Simulation summary

Q: What does DFT (r2SCAN) give for Al incorporated on the In sublattice (Al_In) in Ag5InSn in C2/c (site fraction 1/4)?
A: The lattice constant a is 12.35 Å, the lattice constant b is 7.959 Å, the lattice constant c is 5.461 Å, the mean distance from the doped site to its 9 nearest neighbours is 2.767 Å and the change in volume per atom is -1.245 %.

Q: What does DFT (r2SCAN) give for Hg incorporated on the Tl sublattice (Hg_Tl) (3-fold site) in Tl3NbO4 in Imm2 (site fraction 1/12)?
A: The net spin moment of the cell is 1 μB and the largest spin moment on one atom is 0.186 μB.

Q: What does hybrid DFT (HSE06) give for the neutral S vacancy (V_S) (site 8 of 8) in a sheet of HfZr2TiS8 (36-site supercell) (remark: doubtful)?
A: The ionization potential is 5.87 eV.

Task: estimate the DFT (PBEsol) result for Ni5Cu2 in C2/m.
Answer: magnetic moment 0.33 μB/atom

Task: estimate the DFT (r2SCAN) result for Cr incorporated on the Al sublattice (Cr_Al) in AlN (site fraction 1/36).
Answer: lattice constant a 3.113 Å, lattice constant c 4.977 Å, mean distance from the doped site to its 4 nearest neighbours 1.963 Å and change in volume per atom 0.369 %

Q: What does TM give for Pt incorporated on the Co sublattice (Pt_Co) (next to 4 Co, 4 Ru and 4 Ta) in Ta2Ru3Co3 in P4mm (site fraction 1/12)?
A: The density of states within about 0.4 eV of the Fermi level is 1.030 states/eV per atom.

Task: estimate the rVV10 result for NbTiS2Se2 in C2/m.
Answer: density of states within about 0.4 eV of the Fermi level 0.503 states/eV per atom

Task: estimate the r²SCAN+D3(BJ) result for S incorporated on the I sublattice (S_I) (site 3 of 6) in MgI2 in P3m1 (site fraction 1/24).
Answer: substitution energy 1.76 eV

Task: estimate the r²SCAN+SOC result for the (11-20) surface of RhPd in P3m1 (film thickness 6.8 Å) (remark: doubtful).
Answer: density of states within about 0.2 eV of the Fermi level 1.685 states/eV per atom

Task: estimate the r²SCAN+SOC result for the (100) surface of LaZn4 in Cmcm (film thickness 9.4 Å) (remark: doubtful: it includes the strain energy of another functional's geometry).
Answer: surface energy 1.12 J/m2

Task: estimate the hybrid DFT (HSE06) result for the (100) surface of Ag2GeS3 in Imm2 (film thickness 5.7 Å).
Answer: theoretical band gap 1.91 eV
When Ag2GeS3 (Cmc21) is measured, the optical gap is 2.04 eV (extrapolated as for an indirect gap, at an unstated temperature, by diffuse reflectance, on a polycrystalline sample).

Q: What does Stillinger-Weber (force field) give for Cd3Zn3S4Se2 in C2 (remark: without LO-TO splitting)?
A: The highest zone-center phonon is 436 cm-1.

Task: estimate the optB88-vdW result for the (110) surface of TiSnS3Se in Imm2 (15.1 Å film).
Answer: electron affinity 5.75 eV

Task: estimate the DFT (r2SCAN) result for a neutral Ge-on-Si antisite (site 1 of 4) in Ge2Si in Cm (72-atom cell).
Answer: mean outward shift of the defect site's first shell of neighbours 0.040 Å and largest shift of a host atom 0.042 Å

Q: What does DFT (r2SCAN) give for the (100) surface of Fe3Pt4Ni2 in C2/m (film thickness 3.9 Å)?
A: The surface energy is 2.06 J/m2.

Q: What does DFT (LDA) give for the neutral Se vacancy (V_Se) in CdZn3S3Se in Pma2 (32 atoms per supercell, pure elements as reference) (remark: doubtful: it includes the strain energy of another functional's geometry)?
A: The formation energy is 3.58 eV.

Task: estimate the HSE03 result for MgLu2TiO6 in P2_1/c.
Answer: theoretical band gap 4.83 eV

Q: What does OFR2 give for Al incorporated on the Ge sublattice (Al_Ge) in GeSi4 in I4_1/amd (site fraction 1/10)?
A: The theoretical widest gap near the Fermi level is 0.527 eV and the theoretical gap between filled and empty levels is 0.000 eV.
Experimentally, Si0.8Ge0.2 (alloy, amorphous) has an optical gap of 1.62 eV (film, hydrogenated (a-Si1-xGex:H), glow discharge).

Q: What does optB88-vdW give for a (100)-oriented film of NiAl2 (thickness ≈ 8 Å, indexed as {100} in the underlying tetragonal cell, Ga substituted for the outermost Al)?
A: The work function is 4.60 eV.

Task: estimate the DFT (LDA) result for Ga incorporated on the Nb sublattice (Ga_Nb) in Sr2AlNbO6 in Fm-3m (site fraction 1/4) (remark: doubtful: the moment doesn't fit the electron count, so bands are partly filled on this k-mesh).
Answer: net spin moment of the cell 1.203 μB and largest spin moment on one atom 0.070 μB

Task: estimate the rVV10 result for the (0001) surface of beta-U2N3 (film thickness 17.0 Å).
Answer: surface energy 1.43 J/m2

Task: estimate the hybrid DFT (HSE06) result for Sr2CN2F2 in P-3m1.
Answer: lattice constant a 4.044 Å, lattice constant c 8.361 Å, density 3.552 g/cm³, mean distance to the nearest neighbour 1.954 Å and shortest distance between two atoms 1.226 Å

Q: What does PET-OMAD-S (machine-learned potential) give for the (111) surface of Ti3In in Pm-3m (film thickness 11.9 Å)?
A: The surface energy is 1.65 J/m2.

Q: What does DFT (r2SCAN) give for the (111) surface of Fr2WBr6 in Fm-3m (film thickness 6.2 Å)?
A: The surface energy is 0.09 J/m2.